First-principles data

Q: What does GGA-PBEsol give for GeS (R3m) (-1.5% biaxial strain in the (0001) plane)?
A: The atomic volume is 18.9 Å3/atom.
Experimentally, unstrained GeS (Pnma) has a volume of 20.48 Å³/atom (diffraction).